{"formula": "bcc magnesium", "xc": "GGA-PBEsol", "volume per atom [Å³/atom]": 22.4, "experimental value": "Mg (P63/mmc): volume = 23.24 Å³/atom (diffraction)"}
{"formula": "TiSn2S3Se3", "sg": "P3m1", "xc": "PBE+D3(BJ)", "volume per atom [Å³/atom]": 22.6}
{"formula": "cubic germanium selenide", "case": "at 3 GPa", "xc": "r²SCAN+rVV10", "volume per atom [Å³/atom]": 21.0, "experimental value": "GeSe (Pnma) at ambient pressure: volume = 22.57 Å³/atom (diffraction)"}
{"formula": "La5AlO9", "sg": "P3m1", "xc": "MACE-MPA-0+D3(BJ) (machine-learned potential)", "volume per atom [Å³/atom]": 15.0}
{"formula": "BaMnSb2", "sg": "I4/mmm", "xc": "SevenNet-0 (machine-learned potential)", "volume per atom [Å³/atom]": 31.1, "experimental value": "volume = 31.22 Å³/atom (diffraction)"}
{"formula": "BaZrIr6Si4", "sg": "P6/mmm", "xc": "MACE-MPA-0 (machine-learned potential)", "volume per atom [Å³/atom]": 16.7}
{"formula": "In2GaSb3", "sg": "Cc", "case": "-0.5% biaxial strain in the (010) plane", "xc": "GGA-PBE", "volume per atom [Å³/atom]": 34.0}
{"formula": "AgPb2", "sg": "P6/mmm", "xc": "GGA-PBE", "volume per atom [Å³/atom]": 27.9}
{"formula": "Ag2Mg2CO", "sg": "R3m", "xc": "GGA-PBEsol", "volume per atom [Å³/atom]": 14.8}
{"formula": "ordered In0.5Al0.5P0.5Sb0.5", "sg": "Pmm2", "case": "-2% biaxial strain in the (001) plane", "xc": "GGA-PBE", "volume per atom [Å³/atom]": 27.2}
{"formula": "cuprite copper(I) oxide", "xc": "optB88-vdW", "volume per atom [Å³/atom]": 13.3, "experimental value": "volume = 12.97 Å³/atom (diffraction)"}
{"formula": "ordered MgTe0.25Se0.75", "sg": "R3m", "xc": "GGA-PBE", "volume per atom [Å³/atom]": 28.7}
{"formula": "ordered Hf0.25Ti0.75O2", "sg": "Immm", "xc": "GFN1-xTB (tight binding)", "volume per atom [Å³/atom]": 9.7}
{"formula": "Sc2PCl", "sg": "Fmmm", "case": "at 3 GPa", "xc": "GGA-PBEsol", "volume per atom [Å³/atom]": 18.4}
{"formula": "ZrSSe", "sg": "P3m1", "xc": "PET-OMAD-S+D3(BJ) (machine-learned potential)", "volume per atom [Å³/atom]": 21.5}
{"formula": "t-tellurium", "case": "+1.5% uniaxial strain along [1-100]", "xc": "PET-OMAD-S (machine-learned potential)", "volume per atom [Å³/atom]": 31.9, "experimental value": "unstrained Te (P3121): volume = 34.00 Å³/atom (diffraction)"}
{"formula": "ordered Si0.5Ge0.25Sn0.25", "sg": "P-4m2", "case": "-3% uniaxial strain along [001]", "xc": "GFN1-xTB (tight binding)", "volume per atom [Å³/atom]": 24.7}
{"formula": "In2AsSb", "sg": "P-4m2", "xc": "GGA-PBEsol", "volume per atom [Å³/atom]": 31.4}
{"formula": "Ba4Ti3O10", "sg": "Cmce", "case": "at 3 GPa", "xc": "rigid-ion Morse (force field)", "volume per atom [Å³/atom]": 13.6}
{"formula": "W2MoSi6", "sg": "C222", "case": "+4.5% uniaxial strain along [100]", "xc": "GGA-PBEsol", "volume per atom [Å³/atom]": 13.7}
{"formula": "WN", "sg": "P63/mmc", "xc": "r²SCAN", "volume per atom [Å³/atom]": 10.0, "experimental value": "WN (P-6m2): volume = 10.23 Å³/atom (diffraction)"}
{"formula": "BiF5 (bismuth pentafluoride)", "sg": "I4/m", "xc": "PBE+D3(BJ)", "remark": "doubtful", "volume per atom [Å³/atom]": 16.1, "experimental value": "volume = 15.26 Å³/atom (diffraction)"}
{"formula": "In3Ga2P3As2", "sg": "Imm2", "xc": "GGA-PBE", "volume per atom [Å³/atom]": 25.5}
{"formula": "NbOSe", "sg": "Cmmm", "xc": "GGA-PBEsol", "volume per atom [Å³/atom]": 16.3}
{"formula": "ordered Hf1.5Ti0.5AlC", "sg": "P-3m1", "case": "P-3m1 order with 17% unlike pairs", "xc": "GGA-PBEsol", "volume per atom [Å³/atom]": 15.6}
{"formula": "In2ScAlN4", "sg": "Pm", "xc": "GGA-PBEsol", "volume per atom [Å³/atom]": 13.8}
{"formula": "α-titanium", "case": "+0.5% biaxial strain in the (0001) plane", "xc": "GFN1-xTB (tight binding)", "volume per atom [Å³/atom]": 18.3, "experimental value": "unstrained Ti (P63/mmc): volume = 17.66 Å³/atom (diffraction)"}
{"formula": "Hf2Ti2N3", "sg": "R3m", "xc": "GGA-PBEsol", "volume per atom [Å³/atom]": 11.7}
{"formula": "SrVBi2", "sg": "I4/mmm", "xc": "GGA-PBEsol", "volume per atom [Å³/atom]": 29.0}
{"formula": "TiLi2Al", "sg": "Fm-3m", "xc": "MACE-MPA-0 (machine-learned potential)", "volume per atom [Å³/atom]": 14.6}
{"formula": "HfCrN", "sg": "Cmmm", "xc": "GGA-PBE", "volume per atom [Å³/atom]": 12.5}
{"formula": "Sr2ZrNbO6", "sg": "P4/mmm", "case": "at 1.5 GPa", "xc": "GGA-PBE", "volume per atom [Å³/atom]": 13.8}